Task: estimate the MS2 result for orthorhombic RbAuSe (Cmcm, no. 63).
Answer: volume 32.9 Å³ per atom
Experiment gives RbAuSe (Cmcm) a volume of 31.76 Å³/atom (diffraction).

Task: estimate the GGA-PBEsol result for trigonal SrCaZn2Sn2 (P3m1, no. 156).
Answer: volume 24.3 Å³ per atom

Q: What does AM05 give for CsTaTeO6 (P312)?
A: The mean electronic relative permittivity is 3.313, the long-wavelength refractive index (mean over directions) is 1.820 and the birefringence (extraordinary less ordinary index) is -0.328.

Task: estimate the r²SCAN result for rhombohedral calcium zirconium trioxide (CaZrO3) (R-3, no. 148).
Answer: volume 13.7 Å³ per atom
Measurements on CaZrO3 (Pm-3m) find a volume of 12.99 Å³/atom (diffraction).

Q: What does PET-OMat-S (machine-learned potential) give for zinc-blende Si0.5Ge0.5 (+0.75% [110] uniaxial strain)?
A: The energy relative to the unstrained cell is 0.421 meV/atom and the uniaxial stress, positive in tension is 0.913 GPa.

Q: What does DFT-LDA give for monoclinic ordered Zr2Se0.5S0.5 (C2/m, no. 12) (remark: doubtful: it includes the strain energy of another functional's geometry)?
A: The energy of mixing from Zr2S and Zr2Se in the P63/mmc structure is 11.23 meV/atom.

Q: What does HSE give for trigonal SrRuIrS6 (P312, no. 149) (remark: without LO-TO splitting)?
A: The highest zone-center phonon is 385 cm⁻¹.

Q: What does r²SCAN+D3(BJ) give for monoclinic Li6YLuP4 (C2/m, no. 12)?
A: The hole mass (harmonic mean over directions) is 0.321 m_e.

Q: What does r²SCAN+D3(BJ)-ATM give for monoclinic Sr2HfPtO6 (C2/m, no. 12)?
A: The mean electronic relative permittivity is 5.111 and the long-wavelength refractive index (mean over directions) is 2.261.

Task: estimate the GGA-PBEsol result for tetragonal sodium hexafluorotantalate (NaTaF6) (P4_2/mcm, no. 132) (remark: without LO-TO splitting).
Answer: highest zone-center phonon 677 cm⁻¹

Task: estimate the DFT-LDA result for orthorhombic RhGeO4 (Cmmm, no. 65) (-1% [010] uniaxial strain).
Answer: volume 9.7 Å³ per atom

Q: What does PET-OMat-S (machine-learned potential) give for tetragonal Au2AgGa (I4/mmm, no. 139) (remark: doubtful: it relaxed to a cell whose proportions differ from the given one's by over 8%)?
A: The volume is 17.7 Å³ per atom.

Task: estimate the GGA-PBEsol result for VPd2 (Immm).
Answer: lowest optical phonon at the zone centre (negative if imaginary) 141.3 cm⁻¹

Task: estimate the MS-B86bl result for MgCaO2 (Pmmn) (remark: doubtful: it includes the strain energy of another functional's geometry).
Answer: formation energy -2.64 eV per atom

Q: What does GGA-PBEsol give for Zr2SSeTe2 (P3m1) (remark: doubtful: it includes the strain energy of another functional's geometry)?
A: The formation energy is -1.01 eV per atom.

Task: estimate the r²SCAN result for tetragonal BaAu3In (I4mm, no. 107).
Answer: density of states within about 0.2 eV of the Fermi level 0.384 states/eV per atom